At the r2SCAN+D3(BJ) level, 1T-SSeSn shows an electron effective mass of 0.38 m₀. According to r2SCAN, GeLaNbO8Si (space group I-4m2, tetragonal) (remark: doubtful) has an electron effective mass of 3.02 m₀. According to PBE, ordered Mg0.5Zn0.5Se (space group P63mc, hexagonal) has an ε(0) of 9.1. According to LDA, the (110) face of zincblende MgO (9.6 Å thick film) has an average nearest-neighbour interatomic distance of 1.915 Å, a slab thickness between the outermost nuclei of 7.907 Å and a shortest nearest-neighbor distance of 1.859 Å. At the PBEsol level, the (11-20) face of BGaNSb (space group R3m, rhombohedral) (5.2 Å thick film) shows a surface formation energy of 0.62 J m⁻². At the RPBE level, rhombohedral BaO3Ti shows an atomic volume of 14.1 Å^3/atom. In the lab, it shows a volume of 12.84 Å³/atom (diffraction). At the HSE06 level, Sr3CdIrO6 (space group R-3c) shows a total magnetic moment per atom of 0.09 μB per atom. At the LDA level, a neutral K-on-Cs antisite in CsKO (space group F-43m) (48-atom cell) shows a calculated widest gap in the density of states around E_F of 1.738 eV and a calculated energy gap between occupied and unoccupied states of 1.738 eV.